Computed values

HSE gives baddeleyite TiO₂ a computed band gap of 3.77 eV. Measurements on TiO2 (anatase, I41/amd) find a band gap of 3.23 eV.
HSEsol gives SnPb₂S₃ (No. 71) (remark: doubtful: the step to a band edge, which was taken from another method's bands, may not hold here) a computed band gap of 0.00 eV.
HSE06@PBE predicts that Cd₃SeTe₂ (No. 156) has a computed band gap of 0.89 eV.
GGA-PBE gives the cubic GaAs (110) surface (12.2 Å thick film) a computed band gap of 0.86 eV. When bulk GaAs (zincblende, F-43m) is measured, the band gap is 1.43 eV.
HSE06@PBE predicts that the (11-20) surface of Zn3SeTe2 (P3m1) (6.3 Å film) has a computed band gap of 2.41 eV.
HSE06@PBE gives the KInTe₂ (101) surface (No. 140) (8.5 Å thick film) a computed band gap of 2.05 eV.
GGA-PBE gives HfZrO₄ (No. 50) a computed band gap of 4.33 eV.
PBE0@PBE predicts that pyrochlore Bi₂Sn₂O₇ (No. 227) has a computed band gap of 4.53 eV. Experimentally, Bi2Sn2O7 (phase not stated) has an optical gap of 2.75 eV (Tauc plot, hydrothermal powder, UV-vis diffuse reflectance).
r²SCAN predicts that MgCd2Te3 (Cm) has a computed band gap of 1.74 eV.
rVV10 predicts that a sheet of WSeTe (P63mc) (3 layers) has a computed band gap of 0.17 eV.
PBE0@PBE predicts that a two-dimensional crystal of Ga₂TeSe has a computed band gap of 2.67 eV.
GGA-PBE predicts that B1 RbH has a computed band gap of 2.88 eV. In the lab, it shows an optical gap of 4.91 eV (at an unstated temperature, by optical transmission).
HSE06@PBE predicts that the Cd₂ZnS₂Se (010) surface (No. 44) (18.2 Å thick film) has a computed band gap of 2.27 eV.
PBE+SOC predicts that the (010) surface of GaAl2PAs2 (Imm2) (6.0 Å film) has a computed band gap of 0.48 eV.
GGA-PBEsol predicts that MnCoB₂ (No. 26) has a computed band gap of 0.00 eV.
PBE0 predicts that ScInN₂ (No. 123) has a computed band gap of 2.00 eV.
HSE gives ScAl₂InO₆ (No. 8) a computed band gap of 4.07 eV.
MS2 predicts that a sheet of gamma-InSe (R3m) (1 layer) has a computed band gap of 1.98 eV. As measured, InSe (gamma, layered, R3m) has an optical gap of 1.69 eV (few layers, 3 layers, 300 K, photoluminescence).
r2SCANh gives GaBiO₃ (No. 161) a computed band gap of 4.29 eV.
PBE+D3(BJ) predicts that YCl (R-3m) has a computed band gap of 0.00 eV.
HSE gives the (110) surface of Na3Bi (Fm-3m) (5.4 Å film) a computed band gap of 0.37 eV. Experiment gives Na3Bi (6-layer polytype, P63/mmc) a band gap of 0.07 eV (film, 3 layers, 4.5 K, scanning tunnelling spectroscopy).
rev-vdW-DF2 gives the hexagonal WSi₂ (0001) surface (8.9 Å thick film) a computed band gap of 0.00 eV. Measurements on WSi2 (hexagonal, P6222) find a band gap of 0.4 eV (film, resistivity vs temperature).
HSE predicts that a two-dimensional crystal of WSTe (No. 160) (2 layers thick) has a computed band gap of 0.55 eV.
rev-vdW-DF2 gives a sheet of CrCl3 (C2/m) (2 layers) a computed band gap of 1.66 eV. In the lab, CrCl3 (C2/m) shows a band gap of 2.68 eV (film, 1 layer, 4.3 K, scanning tunnelling spectroscopy).